Computed values

| crystal | space group | system | observed | method | theoretical band gap [eV] |
|---|---|---|---|---|---|
| TaSn3S8 | P-3m1 | - | - | HSE06+D3(BJ) | 0.00 |
| Cu2ZnSnS4 | Pm | - | - | HSE12s | 0.51 |
| Ca3SiO | Pnma | at 4.5 GPa | Ca3SiO (Pnma) at ambient pressure: band gap 0.87 eV (powder, diffuse reflectance) | evGW0@r2SCAN | 0.75 |
| C5H7N3O3 | P2_1/c | at 4 GPa | - | DD-RSH-CAM | 4.40 |
| NaScS2 | R-3m | - | - | DD-r2SCANH | 3.08 |
| Y4PtAl3 | Pmm2 | -4.5% biaxial strain in the (010) plane | - | TM | 0.00 |
| PuB2C | R-3m | +1.5% biaxial strain in the (10-10) plane | unstrained PuB2C (R-3m): band gap 0 eV (a metal, no gap) | PBEsol | 0.00 |
| Pt3HgIn2 | P4/mmm | - | - | HSE06 | 0.00 |
| Hf2W2N3 | Imm2 | -2% biaxial strain in the (010) plane | - | r²SCAN | 0.00 |
| InGa4P4Sb | Imm2 | -1% biaxial strain in the (001) plane | - | HSE06 | 0.88 |
| Sn5S2Se2Te | R3m | - | - | HSE06 | 0.31 |
| ilmenite CdSnO3 | R-3 | +2% uniaxial strain along [11-20], other dimensions held | unstrained CdSnO3 (ilmenite, R-3): band gap 3.07 eV | HSE06 | 2.68 |
| La2Sc4As2S | Cm | -0.8% biaxial strain in the (001) plane | - | HSE06 | 0.00 |
| InGaS3 | P6_3/mmc | - | InGaS3 (P61): band gap 2.73 eV (imaging spectroscopic ellipsometry) | LDA | 0.00 |
| C2H6Se2 | P2_12_12_1 | - | - | LC-ωPBE | 10.02 |
| SrSbS4 | P-1 | +3% biaxial strain in the (001) plane, other dimensions held | - | r2SCANh | 1.90 |
| ZrSnS2Se2 | P3m1 | +2.4% biaxial strain in the (0001) plane | - | GW (G0W0 from PBE) | 1.27 |
| SnO2 | I4/m | +2.25% shear strain between [100] and [001] | unstrained SnO2 (tetragonal, P42/mnm): band gap 3.6 eV | HSE06@PBE | 3.59 |
| LiO2I | C2/c | - | - | PBEsol | 0.19 |
| InGeTe3 | R-3 | -3% biaxial strain in the (0001) plane | - | LDA | 0.35 |
| andalusite (Al2SiO5) | - | +1.8% shear strain between [100] and [001] | unstrained Al2SiO5 (andalusite, Pnnm): band gap 9.2 eV (300 K, normal-incidence specular reflectance) | HSE06 | 6.83 |
| zincblende BeS | F-43m | -1.5% biaxial strain in the (111) plane | unstrained BeS (F-43m): band gap 5.5 eV | PBEsol | 2.79 |
| AlB3P3As | Cm | - | - | LAK | 1.10 |
| La2Sc3GaN6 | Pm | on the lattice of Y2Sc3GaN6 | - | mTASK | 0.76 |